## Hf4C3N (Pm-3m)
r²SCAN results
formation energy: -1.39 eV per atom

## Co3NiSi8 (Cmmm, No. 65), +1% uniaxial strain parallel to [010]
r²SCAN results
atomic volume: 12.6 Å^3/atom

## Cu2InGaO4 (P-3m1)
PBE+U results
electron effective mass: 0.40 m0

## Cd4SnGeSi2N8 (P1, No. 1)
PBE results
remark: doubtful: it includes the strain energy of another functional's geometry
formation energy: -0.14 eV per atom

## ZrTa2C3 (P-3m1, No. 164), +2.4% uniaxial strain parallel to [0001]
PBEsol results
remark: without LO-TO splitting
ω_max(Γ): 649 1/cm

## CaF2 (P42/mnm, No. 136), (001)-plane biaxial strain: +3.6%, cell clamped out of plane
PET-MAD-S 1.6+D3(BJ) (machine-learned potential) results
elastic strain energy: 17.40 meV atom⁻¹
mean in-plane normal stress in the tension-positive convention: 4.529 GPa

## Y (Im-3m, No. 229), at 6 GPa
MEAM (force field) results
atomic volume: 29.7 Å^3/atom
experiment: Y (P63/mmc) at ambient pressure: volume = 33.01 Å³/atom (diffraction)

## CrN (I4/mmm, No. 139)
MS2 results
magnetic moment: 0.00 μB per atom

## CsPbBr3 (Amm2, No. 38)
PET-OMAD-S (machine-learned potential) results
atomic volume: 39.1 Å^3/atom
experiment: CsPbBr3 (Pnma): volume = 39.66 Å³/atom (293 K, diffraction)

## SbGaSe2Te (R3m)
PBE+D3(BJ) results
DOS at the Fermi level: 0.142 states/eV per atom

## Mo4FeCoB4 (P4/m), +1% biaxial strain in the (110) plane
r2SCAN+rVV10 results
magnetic moment: 0.35 μB per atom

## R-phase BiFeO3, (10-10)-plane biaxial strain: -3%
PBE results
remark: not the ground state; doubtful
smallest first-neighbour distance of bismuth: 2.361 Å

## ZrGeSi2O8 (C2/m, No. 12), at 8 GPa
PBEsol results
atomic volume: 9.2 Å^3/atom

## HfSnS2Se2 (P3m1, No. 156), (0001)-plane biaxial strain: -1.5%
PBE+D3(BJ) results
computed energy gap: 0.49 eV

## YLi3 (Fm-3m, No. 225)
PBEsol results
remark: without LO-TO splitting
ω_max(Γ): 322 1/cm

## rocksalt ZnO (Fm-3m, No. 225), (001)-plane biaxial strain: -1%
PET-MAD-S 1.6+D3(BJ) (machine-learned potential) results
remark: without LO-TO splitting
ω_max(Γ): 303 1/cm
experiment: ZnO (P63mc): highest zone-centre phonon = 552 cm⁻¹ (the silent B1 mode, at 10 K, by inelastic neutron scattering, on a single crystal)

## BaPbSn2O6 (P4/mmm, No. 123), +0.5% uniaxial strain parallel to [100]
PBEsol results
c-axis lattice parameter: 8.194 Å
ρ_calc: 8.116 g/cm^3
average nearest-neighbor distance: 2.217 Å
smallest first-neighbour distance of tin: 2.027 Å
longest Sn–neighbour distance in the first coordination sphere: 2.070 Å
average transverse strain: -0.122 %

## CoNiSi4 (R-3m), -1.6% biaxial strain in the (0001) plane
PBEsol results
atomic volume: 12.4 Å^3/atom

## Ge5SiN8 (Pm), at 20 GPa
PBE results
unit cell dimension a: 7.788 Å
cell length b: 3.004 Å
c-axis lattice parameter: 7.832 Å
ρ_calc: 5.311 g/cm^3
average nearest-neighbor distance: 1.783 Å
smallest first-neighbour distance of germanium: 1.801 Å

## Cr2PbGeI2, two-dimensional (2D) nanosheet
PBEsol results
remark: doubtful
electron work function: 4.56 eV

## CdZn7S8 (P3m1), +3.6% shear strain between [0001] and [1-100]
r²SCAN results
remark: without LO-TO splitting
ω_max(Γ): 348 1/cm

## L12 MgAg3 (Pm-3m), +1% biaxial strain in the (001) plane
EAM (force field) results
atomic volume: 18.2 Å^3/atom
experiment: unstrained MgAg3 (Pm-3m): volume = 17.34 Å³/atom (diffraction)

## BiIn3Se2Te4 (R3m, No. 160)
rev-vdW-DF2 results
ρ_calc: 6.784 g/cm^3
average nearest-neighbor distance: 2.933 Å
unit cell dimension a: 4.231 Å
c-axis lattice parameter: 57.86 Å
mean bond length between the In site and its 6 nearest neighbours: 2.971 Å

## alpha-CsCl (Pm-3m, No. 221), (111)-plane biaxial strain: +1%
PBE0@PBE results
computed energy gap: 7.43 eV
experiment: unstrained CsCl (Pm-3m): band gap = 8.2 eV

## GaB3N2P2 (Pmm2), at 2 GPa
rVV10 results
atomic volume: 13.3 Å^3/atom

## Y2InN3 (P-3m1, No. 164)
GW (G₀W₀@PBE) results
computed smallest valence-to-conduction band gap at the same k-point: 2.656 eV

## K2SeBr6 (Fm-3m), -2% uniaxial strain along [110]
LDA results
remark: doubtful
electron effective mass: 0.25 m0

## InGaAlP3 (P3m1, No. 156)
WC results
hole conductivity effective mass (directional harmonic mean): 0.233 m0

## ZrCo6Ge3Si3 (P-6m2, No. 187), (0001)-plane biaxial strain: +2.4%, cell clamped out of plane
PBEsol results
elastic strain energy: 18.19 meV atom⁻¹
mean in-plane normal stress in the tension-positive convention: 9.434 GPa

## Ba2SrTi3O9 (Cmmm, No. 65), at 4 GPa
r²SCAN results
remark: doubtful
hole conductivity effective mass (directional harmonic mean): 1.164 m0

## YSbTe4 (P-6m2, No. 187), cell parameters taken from BiSbTe4
PBE+D3(BJ) results
average nearest-neighbor distance: 3.041 Å
mean bond length between the Y site and its 6 nearest neighbours: 3.009 Å

## Au2MnO3 (Pmmn, No. 59)
r²SCAN results
magnetic moment: 0.00 μB per atom